Compound, Symmetry, System, Method, Result, lab value
tetragonal scandium indium nitride ScInN2, P4/mmm, -, HSE06, calculated band gap 1.67 eV, -
Mg3ZnF8, C2/m, -, PBEsol, lattice constant a 9.308 Å; lattice constant b 6.160 Å; lattice constant c 4.657 Å; density 3.610 g/cm³; mean distance to the nearest neighbour 1.994 Å; β of the conventional cell 90.16 °, -
monoclinic MgH2TeO5, C2/c, -, PW91, hole mass (harmonic mean over directions) 2.783 m_e, -
Ni (nickel), -, -, PBE, elastic Debye temperature 495.0 K, "Debye temperature 441 K (calorimetric, limit at 0 K)"
monoclinic TiMoN2O2, C2/m, (010) plane strained biaxially by -0.5%, PBE, "energy relative to the unstrained cell 0.663 meV/atom; mean in-plane stress, positive in tension -1.704 GPa", -
hexagonal Cu2SSe, P-6m2, P = 4 GPa, PBEsol, lattice constant a 3.628 Å; lattice constant c 5.194 Å; density 6.679 g/cm³; mean distance to the nearest neighbour 2.451 Å; mean distance from the Cu site to its 7 nearest neighbours 2.468 Å, -
orthorhombic tin silicide Sn5Si9, Imm2, -, PBEsol, density of states within about 0.4 eV of the Fermi level 0.134 states/eV per atom, -
monoclinic magnesium zinc oxide MgZn3O4, Pm, strained +0.75% in shear between [001] and [100], PBEsol, mean distance to the nearest neighbour 1.971 Å; shortest distance from O to its first shell of neighbours 1.960 Å; longest distance from O to its first shell of neighbours 1.991 Å, -
trigonal Cu2SbBr, P3m1, P = 2 GPa, LDA, volume 21.6 Å³/atom, -
InI (indium(I) iodide), -, "freestanding sheet, biaxial strain ε∥ = -1.6%", PBEsol, "hole mass (harmonic mean over directions) 0.241 m_e; energy relative to the unstrained cell 3.311 meV/atom; mean in-plane stress, positive in tension -0.461 N/m", -
hexagonal CdS (cadmium sulphide), P63mc, lattice parameters set to CdSe values, PBEsol, elastic constant C33 65.94 GPa; elastic constant C44 17.58 GPa; Poisson's ratio (Hill average) 0.245; longitudinal speed of sound in a polycrystal 3.705 km/s; transverse speed of sound in a polycrystal 2.152 km/s; elastic Debye temperature 234.1 K, "unstrained CdS (P63mc): longitudinal speed of sound 4.47 km/s, transverse speed of sound 1.8 km/s (300 K); unstrained CdS (hexagonal, P63mc): C33 94.1 GPa (single crystal, 298 K), C44 15.04 GPa (single crystal, constant electric field), Poisson's ratio 0.38 (polycrystal, 293 K); unstrained CdS (wurtzite, P63mc): Debye temperature 219.32 K (from elastic constants)"
Ga2Al2PAs3, Cm, -1% uniaxial strain along [100], PBEsol, lattice constant a 13.03 Å; lattice constant b 3.978 Å; lattice constant c 6.891 Å; density 4.238 g/cm³; mean distance to the nearest neighbour 2.403 Å; shortest distance from P to its first shell of neighbours 2.359 Å, -
monoclinic platinum palladium silicide Pt5Pd3Si8, Pm, -2% uniaxial strain parallel to [001], PBEsol, "density of states within about 0.4 eV of the Fermi level 0.243 states/eV per atom; energy relative to the unstrained cell 3.270 meV/atom; uniaxial stress, positive in tension -3.619 GPa", -
Ge3Si3N8, P-6, "+3% uniaxial strain along [0001], other dimensions held", PBEsol, mean electron effective mass 0.35 m_e, -
Al3As2Sb, P3m1, -4.5% biaxial strain in the (11-20) plane, PBEsol, calculated band gap 0.00 eV, -
monoclinic Sb4S3Se3, Pm, -, r²SCAN+D3(BJ), lattice constant a 11.36 Å; lattice constant b 3.912 Å; lattice constant c 11.72 Å; density 5.229 g/cm³; mean distance to the nearest neighbour 2.570 Å; β of the conventional cell 91.68 °, -
Ga2AlP3, I-4m2, -2.4% biaxial strain in the (001) plane, PBE, lattice constant a 3.801 Å; lattice constant c 16.84 Å; density 3.538 g/cm³; mean distance to the nearest neighbour 2.362 Å; shortest distance from P to its first shell of neighbours 2.361 Å; longest distance from P to its first shell of neighbours 2.365 Å, -
SnSi6C7, R3m, +1% biaxial strain in the (11-20) plane, MACE-MPA-0 (machine-learned potential), "energy relative to the unstrained cell 3.218 meV/atom; mean in-plane stress, positive in tension 4.497 GPa", -
orthorhombic Si4C3Ge, Amm2, +2% uniaxial strain parallel to [001], r2SCAN, "density of states within about 0.2 eV of the Fermi level 0.095 states/eV per atom; energy relative to the unstrained cell 3.857 meV/atom; uniaxial stress, positive in tension 4.929 GPa", -
ScSb3Se2Te4, R3m, -, PBE+D3(BJ), formation energy -0.47 eV/atom, -
wurtzite gallium antimonide, P63mc, (10-10) plane strained biaxially by -3%, PBEsol, calculated band gap 0.00 eV, "GaSb (P63mc): band gap 0.84 eV (nanostructure, monochromated valence EELS onset)"
monoclinic ruthenium gold aluminum boride Ru3AuAlB7, Pm, (001) plane strained biaxially by +1%, PET-MAD-S 1.6 (machine-learned potential), volume 10.2 Å³/atom, -
MnFe3B4, Pm, +2% biaxial strain in the (001) plane, PET-OMat-S (machine-learned potential), "energy relative to the unstrained cell 8.806 meV/atom; mean in-plane stress, positive in tension 8.645 GPa", -
monoclinic GeSi2N4, Pm, (100) plane strained biaxially by -0.75%, GFN1-xTB (tight binding), "hole mass (harmonic mean over directions) 2.021 m_e; energy relative to the unstrained cell 1.240 meV/atom; mean in-plane stress, positive in tension -2.257 GPa", -